Simulation summary

Calculations on LuO2H in R-3m, #166 with HSE06 yield a volume of 11.5 Å³ per atom.
Calculations on ScInSe3 in Fddd with r2SCAN yield a volume of 25.6 Å³ per atom.
With r2SCAN, we obtain for the Li-Pd-Pb compound Li2Pd3Pb3 in P63/mcm, #193 a volume of 19.8 Å³ per atom.
With r2SCAN, we obtain for tantalum germanide (Ta3Ge2) in P4/mbm, #127 a volume of 16.5 Å³ per atom.
Calculations on calcium titanium oxide (CaTi5O11) in Pnma, #62 with HSE06 yield a volume of 11.8 Å³ per atom.
Calculations on LiCdBO3 in P-1 with r²SCAN+rVV10 yield a volume of 10.8 Å³ per atom. Measurements on it find a volume of 10.99 Å³/atom (diffraction).
Calculations on erbium sulfide (Er4S3) in R-3m, #166 with r2SCAN yield a volume of 22.1 Å³ per atom.
Calculations on Tl2Ir2O7 in Fd-3m with r2SCAN yield a volume of 12.1 Å³ per atom.
Calculations on Tm4SnSe3 in I4/mmm with r2SCAN yield a volume of 24.3 Å³ per atom.
Calculations on B33 ZrPd with r2SCAN yield a volume of 19.0 Å³ per atom.
Calculations on Pb4SeCl6 in Cm, #8 with r²SCAN+rVV10 yield a volume of 26.7 Å³ per atom.
With r²SCAN+rVV10, we obtain for cesium silver zirconium telluride (CsAgZrTe3) in P21/m, #11 a volume of 34.0 Å³ per atom.
Calculations on lead dysprosium telluride (PbDy2Te4) in P2/m, #10 with r²SCAN+rVV10 yield a volume of 35.1 Å³ per atom.
With r²SCAN+rVV10, we obtain for potassium silver bismuth sulfide (KAg2BiS3) in P-1, #2 a volume of 24.6 Å³ per atom.
With r2SCAN, we obtain for the Sr-Ag compound Sr5Ag2 in C2/c, #15 a volume of 41.4 Å³ per atom.
Calculations on cubic germanium telluride in Fm-3m, #225 with r2SCAN yield a volume of 26.9 Å³ per atom. In experiments on it, the volume is 27.27 Å³/atom (diffraction).
With r2SCAN, we obtain for Hf27Zr26NbN54 in P-1 a volume of 11.8 Å³ per atom.
With r2SCAN, we obtain for Y4ZrSi3 in P-31m a volume of 23.5 Å³ per atom.
Calculations on Be2GeSiN4 in I-4, #82 with HSE06 yield a volume of 8.7 Å³ per atom.
Calculations on neodymium indium telluride (Nd10In3Te3) in P-62m, #189 with r²SCAN+rVV10 yield a volume of 30.8 Å³ per atom.
With r2SCAN, we obtain for palladium gallium telluride (Pd8Ga2Te) in C2/m, #12 a volume of 15.8 Å³ per atom.
Calculations on RuBe4Cd3Sn8P16 in P1, #1 with r²SCANh yield a volume of 21.9 Å³ per atom.
Calculations on Cu2CdSiSe4 in Pmn21 with r²SCAN+rVV10 yield a volume of 22.1 Å³ per atom.
With r2SCAN, we obtain for rubidium hexafluorohafnate in P-3m1, #164 a volume of 17.1 Å³ per atom. When it is measured, the volume is 17.43 Å³/atom (diffraction).
With r2SCAN, we obtain for the Fe-Zn compound Fe13Zn3 in Pm-3m, #221 a volume of 12.0 Å³ per atom.
With r2SCAN, we obtain for SrSi4O9 in P-6c2, #188 a volume of 11.9 Å³ per atom.
With r²SCAN+rVV10, we obtain for VZn2Ga in P4/mmm (no spin) a volume of 13.5 Å³ per atom.
With r2SCAN, we obtain for Zn2GeS4 in I-4, #82 a volume of 20.7 Å³ per atom.
With r2SCAN, we obtain for BaPtSi2 in Pmmn a volume of 22.6 Å³ per atom.
Calculations on NdPd3Si2 in Imma with r2SCAN yield a volume of 17.1 Å³ per atom.
Calculations on Ta3AlC in Cmcm with r2SCAN yield a volume of 14.8 Å³ per atom.
Calculations on niobium palladium boride (NbPdB) in Cmcm, #63 with r²SCAN+rVV10 yield a volume of 12.4 Å³ per atom.